Computed values

Q: What does WC give for zincblende magnesium sulphide?
A: The theoretical smallest direct gap is 3.384 eV.

Task: estimate the r2SCAN meta-GGA result for B2 AuMg (space group Pm-3m) (+1.5% biaxial strain in the (001) plane).
Answer: lowest optical phonon at the zone centre (negative if imaginary) 193.8 cm⁻¹

Experimentally, Zn4La (Cmcm) has a volume of 20.01 Å³/atom (296 K, diffraction).
Task: estimate the DFT-LDA result for the Zn-La compound Zn4La (space group I4/mmm).
Answer: volume 17.6 Å³/atom

Task: estimate the r2SCAN+D3(BJ)-ATM result for Ag2NaTa3O9 (silver sodium tantalum oxide) (space group P-3m1).
Answer: formation energy -2.45 eV/atom